Computed values

revPBE gives GdRh<sub>2</sub>Si<sub>2</sub> in I4/mmm, No. 139 a lattice parameter along the a axis of 4.091 Å and a unit-cell parameter c of 10.107 Å. Measurements on it find a = 4.042, c = 9.986 Å (ThCr2Si2-type tetragonal, powder X-ray diffraction). BEEF-vdW gives orthorhombic perovskite sodium magnesium trifluoride a formation energy from the elements of -3.4 eV atom⁻¹. Experimentally, NaMgF3 (Pnma) has a formation enthalpy of -1702 kJ/mol (powder, 298 K, precipitation calorimetry). HSE06 predicts that Tl<sub>2</sub>Hg<sub>3</sub>Te<sub>4</sub> in C2/c, No. 15 has a calculated E<sub>g</sub> (direct) of 1.49 eV. As measured, Tl2Hg3Te4 (C2/c) has an optical gap of 0.9 eV (at an unstated temperature). vdW-DF2 gives perovskite potassium trifluorocuprate(II) in I4/mcm, No. 140 a cell volume per atom of 14 Å^3/atom. In the lab, it shows a volume of 13.48 Å³/atom (diffraction).